Task: estimate the DFT-LDA result for K₆Yb₃P₅S₂₀ (space group No. 15).
Answer: net spin moment 0.09 μB/atom

Q: What does LAK give for URu₂Si₂ (space group No. 139) (remark: in its own antiferromagnetic order)?
A: The net spin moment is 0.00 μB/atom.

Task: estimate the r2SCAN+U result for BaEr2CuO5 (space group Pnma) (remark: in its own antiferromagnetic order; 4f moments left out).
Answer: net spin moment 0.00 μB/atom

Q: What does DFT-LDA give for La₃Ni (space group No. 62)?
A: The net spin moment is 0.00 μB/atom.

Q: What does BLYP give for cubic Cs₂KMnF₆?
A: The net spin moment is 0.40 μB/atom.

In the lab, Tb3Fe5O12 (Ia-3d) shows a saturation moment per atom of 0.91 μB (garnet, saturation moment at 0 K).
Q: What does rev-vdW-DF2 give for terbium iron garnet (Tb₃Fe₅O₁₂) (remark: 4f moments left out)?
A: The net spin moment is 0.25 μB/atom.

Task: estimate the PBE+U result for Mn₄Nb₂O₉ (space group No. 165) (remark: in its own antiferromagnetic order).
Answer: net spin moment 0.00 μB/atom

Q: What does PBE+D3 give for MnGa₄ (space group No. 229) (remark: in its own antiferromagnetic order)?
A: The net spin moment is 0.00 μB/atom.

Measurements on BaIrO3 (9-layer polytype, C2/m) find a saturation moment per atom of 0.006 μB (5 K, magnetisation).
Q: What does r2SCAN meta-GGA give for cubic perovskite barium iridate (remark: in its own antiferromagnetic order)?
A: The net spin moment is 0.00 μB/atom.

Experiment gives GdFeO3 (Pnma) a saturation moment per atom of 0.0098 μB (orthoferrite, in a saturating field, weak ferromagnetic moment of canted antiferromagnet).
Q: What does r2SCAN+rVV10 give for GdFeO3 (space group Pnma) (remark: in its own antiferromagnetic order)?
A: The net spin moment is 0.00 μB/atom.

Q: What does r2SCANh give for GdCd₄O(BO₃)₃ (space group No. 8) (remark: in its own antiferromagnetic order)?
A: The net spin moment is 0.00 μB/atom.

Q: What does rVV10 give for A15 vanadium-gallium (space group No. 223)?
A: The net spin moment is 0.00 μB/atom.